According to PBEsol, Zr3TiC4 (space group #221) has a mean atomic volume of 12.1 Å3/atom. At the EAM (force field) level, TaMo (space group #129) (2 + 2 superlattice) shows a mean atomic volume of 16.7 Å3/atom. At the PET-OMAD-S (machine-learned potential) level, Ti2In (space group #139) shows a mean atomic volume of 18.1 Å3/atom. When HfRu (Pm-3m) is measured, the volume is 16.90 Å³/atom (diffraction). According to PBEsol, B2 HfRu (space group #221) has a mean atomic volume of 16.5 Å3/atom. In the lab, Ca (Fm-3m) shows a volume of 43.63 Å³/atom (299 K, diffraction). According to r²SCAN, fcc Ca (space group Fm-3m) has a mean atomic volume of 43.1 Å3/atom. At the PBE level, InAuPdGe (space group #156) shows a mean atomic volume of 20.2 Å3/atom. Experiment gives BeSO4 (I-4) a volume of 11.59 Å³/atom (diffraction). At the LDA level, alpha-anhydrous beryllium sulfate shows a mean atomic volume of 11.2 Å3/atom. According to PBEsol, YAgSb2 (space group #129) has a mean atomic volume of 23.5 Å3/atom. In the lab, unstrained Na2Se (Fm-3m) shows a volume of 26.31 Å³/atom (diffraction). At the r²SCAN level, antifluorite Na2Se (space group Fm-3m) (-0.5% biaxial strain in the (111) plane) shows a mean atomic volume of 25.8 Å3/atom. In the lab, MgAl2O4 (Fd-3m) shows a volume of 9.42 Å³/atom (diffraction). According to PET-OMAD-S+D3(BJ) (machine-learned potential), MgAl2O4 spinel (space group Fd-3m) has a mean atomic volume of 9.4 Å3/atom. According to optB88-vdW, CuMgPdSn (space group #216) has a mean atomic volume of 16.9 Å3/atom. According to AM05+SOC, NaPd (space group #227) has a mean atomic volume of 17.7 Å3/atom. In the lab, LiRhGa2 (Fm-3m) shows a volume of 13.55 Å³/atom (diffraction). At the PET-OMAD-S (machine-learned potential) level, LiRhGa2 (space group #225) shows a mean atomic volume of 13.4 Å3/atom. According to MACE-MPA-0 (machine-learned potential), Ta2VNbC2 (space group #156) has a mean atomic volume of 13.3 Å3/atom. Experimentally, RuAl (Pm-3m) has a volume of 13.39 Å³/atom (diffraction). According to PBEsol, RuAl (ruthenium monoaluminide) (space group #156) has a mean atomic volume of 14.1 Å3/atom. When HfSiO4 (I41/amd) is measured, the volume is 10.73 Å³/atom (diffraction). At the MACE-MPA-0 (machine-learned potential) level, HfSiO4 (space group I41/amd) shows a mean atomic volume of 11.0 Å3/atom. Experiment gives Li2O (Fm-3m) at ambient pressure a volume of 8.26 Å³/atom (diffraction). According to LDA, α-dilithium oxide (at 3 GPa) has a mean atomic volume of 7.7 Å3/atom. According to PBEsol, BeHgS2 (space group #115) has a mean atomic volume of 19.1 Å3/atom. At the PET-OMAD-S (machine-learned potential) level, GaAl2PAs2 (space group #8) shows a mean atomic volume of 22.0 Å3/atom. Measurements on MoP (P-6m2) find a volume of 14.35 Å³/atom (diffraction). According to PBEsol, MoP (molybdenum monophosphide) (space group #187) has a mean atomic volume of 14.1 Å3/atom. At the PBE level, TiSiC2 (space group #115) shows a mean atomic volume of 11.8 Å3/atom. Experiment gives Ge (Fd-3m) a volume of 22.63 Å³/atom (diffraction). At the PBE level, Ge (germanium) shows a mean atomic volume of 24.2 Å3/atom. In the lab, unstrained BaTiO3 (R3m) shows a volume of 12.84 Å³/atom (diffraction). According to r²SCAN, rhombohedral BaTiO3 (space group R3m) (+1.5% biaxial strain in the (0001) plane) has a mean atomic volume of 13.3 Å3/atom. When C (Fd-3m) is measured, the volume is 5.67 Å³/atom (303 K, diffraction). At the rSCAN level, cubic diamond (carbon) shows a mean atomic volume of 5.6 Å3/atom.